Simulation summary

- NiPS in P213, bromine at the sulfur position (BrS), 1 of 8 replaced: DFT-LDA DOS near EF (about ±0.4 eV) 0.500 states/eV per atom
- PtNi3Al4 in R3: GGA-PBEsol a-axis length 6.583 Å, lattice constant c 8.106 Å
- Al4In4Te2Se3S3 in P3m1: PBE+D3(BJ) crystal density 4.471 g/cc, mean nearest-neighbour (NN) spacing 2.558 Å, a-axis length 3.888 Å, lattice constant c 32.78 Å, average nearest-neighbor distance around In (CN = 4) 2.636 Å, average nearest-neighbor distance around Al (CN = 4) 2.543 Å
- Ti3CN2 in P-3m1: PET-OMAD-S (machine-learned potential) cell volume per atom 9.5 Å³/atom
- In3GaTe2Se2 in C2: DFT-LDA theoretical band gap Eg 0.00 eV
- Li2AgIn in F-43m, neutral lithium vacancy (VLi) (next to 4 In and 4 Li), 32-atom cell, chemical potentials of the pure elements: PET-OMAD-S (machine-learned potential) ΔEf 0.88 eV
- Ge3Si3N8 in P-6, carbon at the nitrogen position (CN) (next to 3 Si), 1 of 16 replaced: AM05 total spin magnetic moment of the cell 0.999 Bohr magnetons, maximum local spin moment 0.352 Bohr magnetons
- TaMoS2Se2 in P3m1, neutral selenium vacancy (VSe) (next to 3 Ta), supercell size: 24 atoms: PBE+D3(BJ) average outward movement of the atoms coordinating the defect site 0.149 Å, maximum atomic displacement in the host lattice 0.331 Å
- TiVMnFe in P4mm: GGA-PBE DOS near EF (about ±0.4 eV) 0.491 states/eV per atom
- Bi2Sb2STe5 in Cm: PBE+D3(BJ) theoretical widest band gap in the vicinity of the Fermi level 0.241 eV, theoretical gap between the highest occupied and lowest unoccupied levels 0.241 eV
- CrSi2(110) in I4/mmm, 8.7 Å thick film: PW91 (remark: doubtful: it includes the strain energy of another functional's geometry) surface energy 2.07 J m-2
- C in I41/amd, (001) biaxial strain, ε∥ = -1%: r2SCAN meta-GGA theoretical widest band gap in the vicinity of the Fermi level 4.178 eV, theoretical gap between the highest occupied and lowest unoccupied levels 4.178 eV [experimental value: C (diamond, Fd-3m): band gap = 5.47 eV (undoped)]
- K2PtC2(11-20) in P-3m1, 10.2 Å thick film: HSE06@PBE theoretical band gap Eg 1.43 eV
- Cd2Zn2SeTe3 in R3m: GGA-PBE me* 0.06 m₀
- K2RuMoO6 in P4/mmm, neutral hydrogen at an interstitial site (H_i), 30-atom cell, chemical potentials of the pure elements: GGA-PBE ΔEf -0.09 eV
- MoGeSi in I4mm: r2SCAN+rVV10 DOS near EF (about ±0.4 eV) 0.135 states/eV per atom
- PtS2 in P-3m1, 2D form, number of layers: 3: GGA-PBE theoretical minimum vertical band gap 1.124 eV
- Pb2GeSi5 in Cmm2: revPBE DOS near EF (about ±0.4 eV) 0.089 states/eV per atom
- ZnTe in F-43m: bond-order (force field) cell volume per atom 27.4 Å³/atom [experimental value: volume = 28.22 Å³/atom (diffraction)]
- CoNiSi4 in P4/mmm, neutral cobalt vacancy (VCo), supercell size: 24 atoms: r2SCAN meta-GGA DOS near EF (about ±0.4 eV) 0.202 states/eV per atom
- CsTlTiF6 in P3m1: DFT-LDA enthalpy of formation -3.20 eV/atom
- In2NAs in Pmn21: PBE+D3(BJ) (remark: doubtful: it includes the strain energy of another functional's geometry) enthalpy of formation 0.09 eV/atom
- ScIn3O6 in R3, neutral In vacancy (site 1 of 3), 30-atom cell, from the pure elements: GGA-PBE ΔEf 8.24 eV
- SrPd2As2 in I4/mmm: GGA-PBEsol DOS near EF (about ±0.4 eV) 0.452 states/eV per atom